DFT results

Within r2SCAN+rVV10, the calcium cadmium oxide Ca3CdO4 (Cmmm) is found to have a cell volume per atom of 13.4 A^3/atom.
Al3CrO6 (R3) was studied in r²SCAN, where its cell volume per atom equals 8.8 A^3/atom.
Ca6ZrO8 (Cmc21) was studied in r²SCAN, where its cell volume per atom equals 13.8 A^3/atom.
the lutetium magnesium oxide Lu2Mg5O8 (I4/mmm) was studied in r²SCAN, where its cell volume per atom equals 11.2 A^3/atom.
In2SiO5 (P-1) was studied in HSE, where its cell volume per atom equals 12.3 A^3/atom.
Within r²SCAN, delta-AuSn (P63/mmc) is found to have a cell volume per atom of 23.0 A^3/atom. When it is measured, the volume is 22.35 Å³/atom (diffraction).
Within r2SCANh, Ag16Hg7PdGe8S32 (P1) is found to have a cell volume per atom of 22.9 A^3/atom.
intermetallic Mn3Fe2 (R-3m) was studied in r²SCAN, where its cell volume per atom equals 13.5 A^3/atom.